First-principles data

DFT (PBEsol) run on NbMoRu2Co4 (space group Cmmm) finished: volume = 12.3 Å³ per atom
DFT (r2SCAN) run on CaMg₂Hf₉O₃ (space group P3̄m1) finished: volume = 18.1 Å³ per atom
DFT (r2SCAN) run on Cs₄Au₂PAs (space group Amm2) finished: volume = 36.2 Å³ per atom
hybrid DFT (HSE06) run on TiV3Co4Ge4 (space group Pm) finished: volume = 12.6 Å³ per atom
DFT (PBEsol) run on Sc₃CoSn₃Ge₂ (space group P6̄2m) finished: volume = 19.2 Å³ per atom
CHGNet 0.3.0 (machine-learned potential) run on B11 TiAu, -0.8% [001] uniaxial strain (remark: doubtful: it relaxed to a cell whose proportions differ from the given one's by over 8%) finished: volume = 17.3 Å³ per atom [observed: unstrained TiAu (Pm-3m): volume 17.23 Å³/atom (diffraction)]
OFR2 run on TaMn₂In (space group P4/mmm), non-spin-polarized finished: volume = 14.6 Å³ per atom
SevenNet-l3i5 (machine-learned potential) run on Cs₂La₂SSe₃ (space group P3m1) finished: volume = 36.0 Å³ per atom
SevenNet-l3i5 (machine-learned potential) run on K₂PbCd₂Te₄ (space group C2/m), -2% [100] uniaxial strain finished: volume = 36.8 Å³ per atom
SevenNet-0 (machine-learned potential) run on Cs₃K₃H₄F₂ (space group C2) finished: volume = 26.9 Å³ per atom
PET-MAD-S 1.6 (machine-learned potential) run on alpha-quartz GeO₂ (space group P3₁21), -1% [0001] uniaxial strain finished: volume = 13.6 Å³ per atom [observed: unstrained GeO2 (P3221): volume 13.53 Å³/atom (diffraction)]
DFT (r2SCAN) run on NbCo₆Cu₅ (space group Cmmm) (remark: doubtful: it relaxed to a cell whose proportions differ from the given one's by over 8%) finished: volume = 11.8 Å³ per atom
OFR2 run on CsCl-type RhIn (space group Pm-3m), -0.5% biaxial strain in the (110) plane finished: volume = 16.2 Å³ per atom [observed: unstrained RhIn (Pm-3m): volume 16.32 Å³/atom (diffraction)]
PET-OMat-S (machine-learned potential) run on Ba₅Ga₆ (space group P6̄m2) finished: volume = 31.6 Å³ per atom
TM run on NbNi (space group Pmma) finished: volume = 13.9 Å³ per atom
rev-vdW-DF2 run on Ge₃S₂Te₄ (space group P3m1), under 4 GPa pressure finished: volume = 22.8 Å³ per atom